First-principles data

| crystal | symmetry | theory | result | observed |
|---|---|---|---|---|
| delafossite silver indium oxide | R-3m, rhombohedral | HSE06 hybrid DFT | computed least direct gap 2.52 eV; computed band gap with spin-orbit coupling 1.61 eV | smallest direct gap 3.0 eV (3-layer polytype, powder, diffuse reflectance), band gap 1.92 eV (α, delafossite) |
| ordered Ga1.5Al1.5O4 | Cm, monoclinic | HSE06 hybrid DFT | computed least direct gap 4.75 eV | - |
| half-Heusler ZrPdPb | - | HSE06 hybrid DFT | computed least direct gap 1.39 eV | - |
| silver scandium sulfide (AgScS2) | P-3m1, trigonal | HSE06 hybrid DFT | computed least direct gap 2.27 eV; computed band gap with spin-orbit coupling 1.84 eV | - |